Simulation summary

GeSiO4 in Cmmm, +2.4% biaxial strain in the (001) plane by HSE06@PBE => calculated band gap 4.74 eV
alpha-silicon nitride in P31c by revPBE (remark: doubtful: it includes the strain energy of another functional's geometry) => formation enthalpy -0.85 eV/atom [experiment: formation enthalpy -850.9 kJ/mol (α)]
2H delafossite silver aluminum oxide by SevenNet-l3i5 (machine-learned potential) (remark: without LO-TO splitting) => ω_max(Γ) 681 cm⁻¹ [experiment: AgAlO2 (3-layer polytype, R-3m): highest zone-centre phonon 711 cm⁻¹ (powder, Raman)]
1T-MnLi2O2 by PBEsol (remark: without LO-TO splitting) => ω_max(Γ) 571 cm⁻¹
cerium hexaboride in Pm-3m, -0.5% axial strain in the [111] direction by LDA => magnetic moment per atom 0.09 Bohr magnetons per atom
Nb3Ag2S6Te in Amm2, under biaxial strain of -3% in the (001) plane by r2SCAN => mean atomic volume 18.9 Å3/atom
TaNbW2Se8 in Pmm2 by rev-vdW-DF2 => formation enthalpy -0.69 eV/atom
Cu3Ir in Pmm2, with the lattice vectors of IrCo3 by PBE => electronic DOS in a window of about ±0.2 eV centered on the Fermi energy 0.707 states/eV per atom, mean magnitude of the group velocity on the Fermi surface 3.727 10⁵ m/s